DFT results

Q: What does r2SCAN give for orthorhombic GeSiO4 in Cmmm (+1% uniaxial deformation along [100])?
A: The longest distance from Si to its first shell of neighbours is 1.814 Å and the mean transverse strain is -0.126 %.

Task: estimate the PBEsol+D3(BJ) result for trigonal Cd2AsBr in P3m1 (remark: doubtful: it includes the strain energy of another functional's geometry).
Answer: energy of formation -0.21 eV per atom

Task: estimate the PBE result for Rb2K2Se3S3 in Cm.
Answer: lowest optical phonon at the zone centre (negative if imaginary) 33.86 cm⁻¹

Task: estimate the PBEsol result for eitelite Na2MgC2O6 (remark: doubtful).
Answer: hole mass (harmonic mean over directions) 6.838 m_e

Task: estimate the PET-OMAD-S (machine-learned potential) result for rhombohedral MgZnSi2O6 in R3 (-3.6% uniaxial deformation along [11-20]).
Answer: energy relative to the unstrained cell 12.89 meV/atom and uniaxial stress, positive in tension -12.69 GPa

Q: What does r2SCAN give for orthorhombic BaPbSn2O6 (barium lead tin oxide) in Amm2 (-3% (100) biaxial strain)?
A: The longest distance from Pb to its first shell of neighbours is 2.465 Å and the strain normal to the (100) plane is 2.043 %.

Task: estimate the rSCAN result for NbMoCr2Al2C2 in P3m1.
Answer: density of states within about 0.2 eV of the Fermi level 0.534 states/eV per atom

In the lab, ZnGeN2 (Pna21) shows a highest zone-centre phonon of 785.9 cm⁻¹ (single crystal, polarized micro-Raman).
Q: What does PET-OMAD-S (machine-learned potential) give for hexagonal ZnGeN2 in P-6m2 (remark: without LO-TO splitting)?
A: The top optical phonon is 520 cm⁻¹.

In the lab, AlGa3N4 (alloy, P63mc) shows a band gap of 3.95 eV (film, 106 nm, 300 K, spectroscopic ellipsometry).
Q: What does HSE06@PBE give for monoclinic AlGa3N4 (aluminum gallium nitride) in Cm?
A: The calculated smallest direct gap is 3.932 eV.

Q: What does SCAN give for monoclinic TaNb3Se8 (tantalum niobium selenide) in P2/m?
A: The density of states within about 0.4 eV of the Fermi level is 0.608 states/eV per atom.

Q: What does rev-vdW-DF2 give for trigonal TiMoSTe3 in P3m1 (-2.25% strain along [0001], no Poisson relaxation)?
A: The mean distance to the nearest neighbour is 2.643 Å, the shortest distance from S to its first shell of neighbours is 2.417 Å and the longest distance from S to its first shell of neighbours is 2.417 Å.

Q: What does PBEsol give for tetragonal TiZr3O8 (titanium zirconium oxide) in P-4m2?
A: The volume is 10.8 Å³ per atom.

Task: estimate the PET-MAD-S 1.6 (machine-learned potential) result for tetragonal Ti-Ru-Ir-Al compound TiRuIrAl in P4mm.
Answer: energy of formation -0.99 eV per atom

Q: What does MACE-MPA-0 (machine-learned potential) give for rhombohedral LaY2ScO6 (lanthanum yttrium scandium oxide) in R3 (-1% uniaxial deformation along [11-20])?
A: The energy relative to the unstrained cell is 0.759 meV/atom and the uniaxial stress, positive in tension is -1.657 GPa.

Task: estimate the PET-OMAD-S (machine-learned potential) result for tetragonal Pt-Ni-Cu compound Pt2NiCu9 in P4/mmm.
Answer: volume 11.9 Å³ per atom

Task: estimate the PBE result for monoclinic AlTaSe4 (aluminum tantalum selenide) in P2/m (at the lattice parameters of GaTaSe4).
Answer: density of states within about 0.2 eV of the Fermi level 0.223 states/eV per atom